Computed values

Crystal, Space group, measured, Method, Volume [Å³/atom]
RuB2, Pmmn, volume 8.97 Å³/atom (diffraction), MACE-MPA-0 (machine-learned potential), 8.9
Cr4N, #43, -, DFT-r2SCAN, 10.3
AuSn2, #15, AuSn2 (Pbca): volume 23.72 Å³/atom (diffraction), DFT-r2SCAN, 23.8
ordered InP0.5As0.5, #31, -, DFT-PBEsol, 26.8
KBr2, #12, -, DFT-PBEsol, 40.3
ScRh6Ga5, Cmmm, -, PET-OMat-S (machine-learned potential), 14.4
FePd2Zn, #123, -, DFT-PBEsol, 13.5
ordered Ba0.5Sr0.5AuAs, #119, -, DFT-HSE06, 26.6
CsBeF3, #19, CsBeF3 (Pnma): volume 18.54 Å³/atom (diffraction), DFT-PBEsol, 18.5
MAB phase Mo2AlB2, -, -, DFT-PBEsol, 11.0
ordered Hf0.25Ti0.75MoN, #107, -, DFT-PBEsol, 12.0
Mg2Ti4CN, #164, -, DFT-PBEsol, 14.8